Simulation summary

compound & space group & system & theory & remark & result & experimental value \\
\hline
tetragonal TiCuAl6 & P4/mmm & - & HSE06 & - & frequency of the lowest Γ-point optical mode (negative values denote imaginary frequencies) 55.36 cm^-1 & - \\
Ba4BiAsO8 & Cmmm & -0.75% uniaxial strain along [100] & HSE06 & - & lattice parameter along the a axis 5.799 Å; lattice constant b 13.50 Å; unit-cell edge length c 5.930 Å; theoretical density 6.876 g cm⁻³; mean nearest-neighbor separation 2.187 Å; smallest first-neighbour distance of bismuth 2.300 Å & - \\
LiCuZn2 & Immm & - & GGA-PBEsol & - & volume 12.6 Å3/atom & - \\
Mg2BeHgZn2Te3S3 & P1 & - & optPBE-vdW & - & formation energy per atom -0.76 eV/atom & - \\
Ni2As & P4/nmm & - & HSE06 & doubtful: it includes the strain energy of another functional's geometry & formation energy per atom -0.25 eV/atom & - \\
rhombohedral CNH6F & R3m & ε_biax = +1% in the (0001) plane & PBEsol+D3(BJ) & - & frequency of the lowest Γ-point optical mode (negative values denote imaginary frequencies) 143.6 cm^-1 & - \\
tetragonal Zr2Pt2GaSb & I-42d & uniaxially strained by +0.8% along [110] & DD-PBE0 & - & theoretical bandgap energy 1.27 eV & - \\
tetragonal AuCuHgSiS4 & I-4 & - & HSE06 & - & average electron effective mass 0.18 m_0 & - \\
NiAs-type MgTe & P63/mmc & +1.5% biaxial strain in the (0001) plane, other dimensions held & r2SCAN+D3(BJ)-ATM & - & εs 19.1 & unstrained MgTe (β, wurtzite, P63mc): static permittivity = 6.1 \\
rhombohedral InAgSSe & R-3m & - & MACE-MPA-0 (machine-learned potential) & - & frequency of the lowest Γ-point optical mode (negative values denote imaginary frequencies) 19.79 cm^-1 & - \\
monoclinic Zr2NiGe & P21/m & - & r2SCAN+rVV10 & - & density of electronic states g(E) within roughly 0.2 eV on either side of the Fermi level 0.830 states/eV per atom & - \\
tetragonal Li2ZnGeTe4 & I-42m & - & r²SCAN & doubtful & ε∞ (isotropic average) 7.361; isotropically averaged refractive index n(λ → ∞) 2.713 & - \\
trigonal Y3IrAg2 & P-3m1 & - & HSE06 & - & density of electronic states g(E) within roughly 0.2 eV on either side of the Fermi level 0.603 states/eV per atom; VRH shear modulus G 34.39 GPa; Hill-averaged Young's modulus 91.29 GPa; elastic tensor component C11 134.8 GPa; elastic tensor component C12 72.32 GPa; elastic tensor component C13 60.80 GPa & - \\
tetragonal NiCu2 & I4/mmm & uniaxially strained by -0.8% along [110] & r²SCAN & - & frequency of the lowest Γ-point optical mode (negative values denote imaginary frequencies) 159.1 cm^-1 & - \\
W5Ta4 & C2/m & - & r2SCAN+D3(BJ)-ATM & - & volume 16.6 Å3/atom & - \\
tetragonal Ag2WSe4 & I-42m & - & r2SCAN+rVV10 & without LO-TO splitting & highest optical phonon frequency at Γ 288 cm^-1 & - \\
tetragonal PdNiSn4 & P4/mmm & P = 6 GPa & HSE06 & - & density of electronic states g(E) within roughly 0.2 eV on either side of the Fermi level 0.305 states/eV per atom & - \\
orthorhombic VWIrAu & Pmmm & - & PET-OMat-S (machine-learned potential) & - & bulk modulus K 249 GPa & - \\
tetragonal YCr2Ga2C & P4/mmm & - & HSE06 & - & theoretical bandgap energy 0.00 eV & - \\
tetragonal AlTaO4 & I41md & - & PET-OMAD-S (machine-learned potential) & - & average κL at 300 K 10.19 W/m·K; in-plane (⊥ c) lattice thermal conductivity at 300 K 9.714 W/m·K; κL along the c axis at 300 K 11.13 W/m·K; average lattice thermal conductivity of the isotopically pure crystal at 300 K 10.19 W/m·K & AlTaO4 (C2/m): thermal conductivity = 3.9 W/(m K) (polycrystal, 94.5% dense, 298 K, laser flash with DSC heat capacity) \\
HgGeS & P3m1 & -1.2% biaxial strain in the (0001) plane & BEEF-vdW & - & theoretical minimum direct band gap 1.940 eV & - \\
tetragonal TaAlN & P4/nmm & - & LDA & - & volume 12.7 Å3/atom & - \\
rhombohedral InAlSe3 & R32 & - & PET-OMAD-S (machine-learned potential) & - & frequency of the lowest Γ-point optical mode (negative values denote imaginary frequencies) 62.39 cm^-1 & - \\
rhombohedral La3FeBi & R3m & ε_biax = +2% in the (0001) plane & HSE06 & without LO-TO splitting & highest optical phonon frequency at Γ 138 cm^-1 & - \\